First-principles data

When monoclinic Hf3Ti2S5Se5 (No. 8) is calculated with r2SCAN+D3(BJ), the volume is 22.7 Å³/atom. When MgZnSSe (Pm) (+1.6% biaxial strain in the (001) plane) is calculated with DFT-LDA, the volume is 22.1 Å³/atom. When hexagonal In5C3N (No. 186) (under biaxial strain of -1.5% in the (10-10) plane) is calculated with PET-OMAD-S (machine-learned potential), the volume is 16.3 Å³/atom. We ran r2SCAN+D3(BJ)-ATM on hexagonal Hf5Al4 (No. 193) and found that its volume is 18.9 Å³/atom. When rhombohedral BiVCl6 (No. 148) ([0001] axis strained uniaxially by -2%) is calculated with DFT-LDA, the volume is 22.0 Å³/atom. We ran DFT (PBEsol) on orthorhombic HfSiO4 (No. 65) and found that its volume is 10.1 Å³/atom. Experiment gives HfSiO4 (I41/amd) a volume of 10.73 Å³/atom (diffraction). When monoclinic TaW2Ti4Cu2 (No. 12) is calculated with DFT (PBEsol), the volume is 15.2 Å³/atom. When tetragonal ZrTiO4 (No. 113) is calculated with PET-OMat-S (machine-learned potential), the volume is 11.9 Å³/atom. We ran rVV10 on C8H6Se2 (P21/c) (at 3 GPa) and found that its volume is 10.5 Å³/atom. When cubic CeRu4Sb12 (No. 204) is calculated with DFT (PBEsol), the volume is 23.3 Å³/atom. When tetragonal CoZn6Pd (No. 123) (at 10 GPa) is calculated with DFT (PBEsol), the volume is 12.2 Å³/atom. When monoclinic IrCo2Cu2Al5 (No. 12) is calculated with r2SCAN meta-GGA, the volume is 13.4 Å³/atom. We ran DFT (PBEsol) on monoclinic Pt2Pd2Ni5 (No. 12) and found that its volume is 12.5 Å³/atom. When tetragonal ScAuIn5 (No. 123) ([001] axis strained uniaxially by -1%) is calculated with DFT (PBEsol), the volume is 22.8 Å³/atom. We ran HSE06+D3(BJ) on ZrTe2 (P63mc) and found that its volume is 28.5 Å³/atom. When rhombohedral Li2ScAlO4 (No. 166) is calculated with DFT (PBEsol), the volume is 11.1 Å³/atom. When orthorhombic CdAl2O4 (No. 74) (under biaxial strain of +1.5% in the (001) plane) is calculated with MACE-MPA-0 (machine-learned potential), the volume is 11.1 Å³/atom. We ran r2SCAN meta-GGA on orthorhombic Ta4TiPt3 (No. 65) and found that its volume is 16.6 Å³/atom. We ran MS-PBEl on TiS (P-6m2) and found that its volume is 14.9 Å³/atom. When TiS (R-3m) is measured, the volume is 14.86 Å³/atom (diffraction). We ran r2SCAN meta-GGA on orthorhombic Ba4NiBiO8 (No. 65) and found that its volume is 16.0 Å³/atom. We ran DFT (PBEsol) on Ti2CdI4 (C2/m) (+0.8% biaxial strain in the (001) plane) and found that its volume is 32.5 Å³/atom. When rhombohedral Mg3Y4Sn (No. 166) ([11-20] axis strained uniaxially by -2.4%) is calculated with DFT (PBEsol), the volume is 25.7 Å³/atom. We ran SG4 on cubic V12As3P (No. 202) and found that its volume is 12.6 Å³/atom. When orthorhombic AgCuAuSn (No. 47) is calculated with r2SCAN+rVV10, the volume is 17.1 Å³/atom.